{"formula": "Sn4Cd2Te3S3", "sg": "Amm2", "xc": "HSE06", "cell volume per atom [Å^3/atom]": 27.5}
{"formula": "Co2Fe3Mn", "sg": "Cmmm", "xc": "r2SCAN", "cell volume per atom [Å^3/atom]": 11.7}
{"formula": "PbFe2Sr3O9", "sg": "P-3m1", "xc": "PBEsol", "cell volume per atom [Å^3/atom]": 12.3}
{"formula": "K5LiSb2", "sg": "R-3m", "xc": "MACE-MPA-0 (machine-learned potential)", "cell volume per atom [Å^3/atom]": 37.6}
{"formula": "Mg4STe3", "sg": "Cm", "xc": "r2SCAN", "cell volume per atom [Å^3/atom]": 30.7}
{"formula": "In10N2AsP5Sb2", "sg": "Pm", "xc": "PET-OMAD-S (machine-learned potential)", "cell volume per atom [Å^3/atom]": 25.1}
{"formula": "FePt3Ga", "sg": "C2/c", "xc": "r2SCAN", "cell volume per atom [Å^3/atom]": 14.6}
{"formula": "InGaSe2", "sg": "C2/m", "xc": "r2SCAN+D3(BJ)", "cell volume per atom [Å^3/atom]": 27.2}
{"formula": "hexagonal diamond Si", "sg": "P63/mmc", "observed": "Si (Fd-3m): volume = 20.02 Å³/atom (diffraction)", "xc": "Tersoff (force field)", "cell volume per atom [Å^3/atom]": 20.0}
{"formula": "CuYGdO4", "sg": "Cmcm", "xc": "PBEsol", "cell volume per atom [Å^3/atom]": 12.3}
{"formula": "Ag4Au4Pd", "sg": "I4/mmm", "xc": "r2SCAN", "cell volume per atom [Å^3/atom]": 17.0}
{"formula": "RhTeCl", "sg": "C2/m", "xc": "rVV10", "cell volume per atom [Å^3/atom]": 23.9}
{"formula": "Ti2Rh", "sg": "I4/mmm", "xc": "PET-OMat-S (machine-learned potential)", "cell volume per atom [Å^3/atom]": 15.4}
{"formula": "BaSiF6", "sg": "R-3m", "observed": "volume = 13.08 Å³/atom (diffraction)", "xc": "PET-MAD-S 1.6 (machine-learned potential)", "cell volume per atom [Å^3/atom]": 13.1}
{"formula": "Ru2Rh3Pt4", "sg": "C2/m", "xc": "PET-MAD-S 1.6 (machine-learned potential)", "cell volume per atom [Å^3/atom]": 14.4}
{"formula": "AgTl2CrCl6", "sg": "C2/m", "xc": "PBEsol", "cell volume per atom [Å^3/atom]": 23.9}
{"formula": "CsRbSrSn2S4", "sg": "Cm", "xc": "r2SCAN", "cell volume per atom [Å^3/atom]": 31.6}
{"formula": "Zn4Ag", "sg": "C2/m", "xc": "MACE-MPA-0 (machine-learned potential)", "cell volume per atom [Å^3/atom]": 15.4}
{"formula": "NbV3B4", "sg": "Cm", "xc": "r2SCAN", "cell volume per atom [Å^3/atom]": 9.7}
{"formula": "HgCd2BeTe4", "sg": "I-42m", "xc": "rMS-RPBEl", "cell volume per atom [Å^3/atom]": 32.0}
{"formula": "In5AsP3Sb", "sg": "P1", "xc": "GFN1-xTB (tight binding)", "cell volume per atom [Å^3/atom]": 28.1}
{"formula": "VAgSrTe3", "sg": "P2_1/m", "xc": "PET-OMat-S (machine-learned potential)", "cell volume per atom [Å^3/atom]": 27.8}
{"formula": "α-cristobalite SiO2", "observed": "volume = 14.11 Å³/atom (10 K, diffraction)", "xc": "PET-MAD-S 1.6 (machine-learned potential)", "cell volume per atom [Å^3/atom]": 14.4}
{"formula": "GaZn2CaSi", "sg": "I-4m2", "xc": "PET-OMat-S (machine-learned potential)", "cell volume per atom [Å^3/atom]": 19.0}
{"formula": "ZnCu4La5", "sg": "P4/mmm", "xc": "r2SCAN", "cell volume per atom [Å^3/atom]": 24.7}
{"formula": "Ca5Mg4Y", "sg": "P4/mmm", "xc": "PET-OMat-S (machine-learned potential)", "cell volume per atom [Å^3/atom]": 32.4}
{"formula": "AgMgSr2", "sg": "P4/mmm", "xc": "PET-OMat-S (machine-learned potential)", "cell volume per atom [Å^3/atom]": 33.4}
{"formula": "CuLiNaAs", "sg": "Ama2", "xc": "PET-MAD-S 1.6 (machine-learned potential)", "cell volume per atom [Å^3/atom]": 18.4}
{"formula": "BiPtBa", "sg": "P6_3/mmc", "xc": "PBEsol", "cell volume per atom [Å^3/atom]": 30.6}
{"formula": "Al2Ti6O", "sg": "P-3m1", "xc": "PBEsol", "cell volume per atom [Å^3/atom]": 14.7}
{"formula": "InSbTe2", "sg": "R3m", "xc": "r2SCAN", "cell volume per atom [Å^3/atom]": 34.0}
{"formula": "PdBaP", "sg": "I4_1md", "xc": "r2SCAN", "cell volume per atom [Å^3/atom]": 24.1}